DFT results

According to r2SCAN+rVV10, the lead tin sulfide PbSn₃S₄ [Pm] has an average volume per atom of 25 Å^3/atom.
According to hybrid DFT (HSE06), intermetallic V₇Pt [I4/mmm] has a density of states within about 0.4 eV of the Fermi energy of 0.577 states/eV per atom.
At the DFT (LDA) level, the As₃Ga₆P₂Sb(010) surface [Cm] (6.0 Å thick layer) shows a calculated VBM–CBM gap of 0.7 eV.
At the DFT (r2SCAN) level, Cu substituting for Pt in PtPd6Ag [P4/mmm] (1 in 4) shows a density of states within about 0.4 eV of the Fermi energy of 1.343 states/eV per atom.
According to hybrid DFT (HSE06), a (100) film of Rb2CdF2Cl2 (about 9 Å thick (on the ordered crystal's own axes), with Zn for the outermost Cd) has a calculated VBM–CBM gap of 5.4 eV.
According to optB86b-vdW, the SeSnTe(100) surface [C2/m] (17.5 Å thick layer) has a WF of 5.2 eV.
According to vdW-DF3-opt1, a substitutional lithium impurity at the mercury site (site 2 of 2) in As₄Hg₂SiSn [I4̄] (sublattice concentration 1/8) (remark: doubtful: it includes the strain energy of another functional's geometry) has a substitution energy E_sub of -0.9 eV.
At the vdW-DF level, a neutral vacancy on the indium sublattice in manganese indium tin oxide MnIn₂SnO₆ [R3̄] (periodic cell with 30 atoms) (remark: not the ground state) shows a density of states within about 0.4 eV of the Fermi energy of 0.068 states/eV per atom, a degree of spin polarisation around E_F of 96.55 %, a net magnetic moment of the simulation cell (spin only) of 12 μ_B and a maximum spin magnetic moment on a single atom of 4.575 μ_B.
At the DFT-PBEsol level, the titanium gallium aluminum nitride Ti₄GaAlN₂ [P6̄m2] shows a minimum optical phonon frequency ω_min at the Γ point (imaginary modes negative) of 105.4 1/cm.
At the hybrid DFT (HSE06) level, a substitutional niobium impurity at the platinum site in 1T-PtS₂ (sublattice concentration 1/9) shows a calculated ε(lowest unoccupied) − ε(highest occupied) of 0.650 eV, a net magnetic moment of the simulation cell (spin only) of 1 μ_B and a maximum spin magnetic moment on a single atom of 0.653 μ_B.
At the hybrid DFT (HSE06) level, the TlSe-type InKS₂(101) surface [I4/mcm] (12.6 Å thick layer) shows a calculated minimum vertical band gap of 3.209 eV.
According to DFT (r2SCAN), the calcium scandium molybdenum oxide CaSc₂MoO₆ [R3] has a maximum spin magnetic moment on a single atom of 1.266 μ_B.
At the AM05 level, a substitutional tin impurity at the sulfur site (4-fold site) in silver aluminum sulfide AgAlS₂ [P3m1] (sublattice concentration 1/18) shows a net magnetic moment of the simulation cell (spin only) of 0.002 μ_B and a maximum spin magnetic moment on a single atom of 0.000 μ_B.
At the PBE0-1/3 level, Al substituting for In (site 1 of 5) in In5GaP4Sb2 [Pm] (1 in 10) shows a calculated max. energy gap near E_F of 1.486 eV and a calculated ε(lowest unoccupied) − ε(highest occupied) of 1.486 eV.
At the PET-MAD-S 1.6+D3(BJ) (machine-learned potential) level, AgCd₂Cu₃Ge₂Se₄Te₄ [P1] shows a bulk modulus K of 53 GPa.
According to HSE12, the (010) surface of TbTaO4 [C2/c] (5.5 Å film) (remark: doubtful) has a calculated VBM–CBM gap of 6.1 eV. In the lab, bulk TbTaO4 (C2/c) shows a band gap of 4.0 eV (optical transmittance).
At the SOGGA level, a neutral H interstitial in MgZr2Ti [P4/mmm] (36-atom cell) shows a density of states within about 0.4 eV of the Fermi energy of 0.907 states/eV per atom.
At the DFT (r2SCAN) level, the intermetallic CoAg₃Al₃(112̄0) surface [R3m] (7.1 Å thick layer) shows a maximum spin magnetic moment on a single atom of 1.866 μ_B.
According to hybrid DFT (HSE06), a (010)-oriented film of tantalum molybdenum silicide TaMoSi (film thickness ca. 12 Å, Miller indices {100} in the underlying tetragonal lattice, Ti substitution at the outermost Ta positions) (remark: doubtful) has a WF of 3.9 eV.
At the r2SCAN+SOC level, the (101̄0) facet of magnesium lanthanum palladium germanide MgLaPd₂Ge₂ [P3̄m1] (15.0 Å thick layer) shows a calculated VBM–CBM gap of 0.0 eV.
At the DFT-PBEsol level, AgP₃Si₂ [Cm] shows a bulk modulus K of 95 GPa.
At the DFT (r2SCAN) level, a neutral vacancy on the molybdenum sublattice in intermetallic MoRh₂Co [I4/mmm] (32-atom supercell, elemental reference states) shows an E_form of 3.1 eV.
At the DFT-PBEsol level, S substituting for Ge in antifluorite Mg2Ge [Fm-3m] (12.5% S) (remark: doubtful: the moment doesn't fit the electron count, so bands are partly filled on this k-mesh) shows a net magnetic moment of the simulation cell (spin only) of 0.741 μ_B and a maximum spin magnetic moment on a single atom of 0.018 μ_B.
According to DFT (r2SCAN), the intermetallic BaCaZn(010) surface [C2/m] (6.7 Å thick layer) has a WF of 2.4 eV.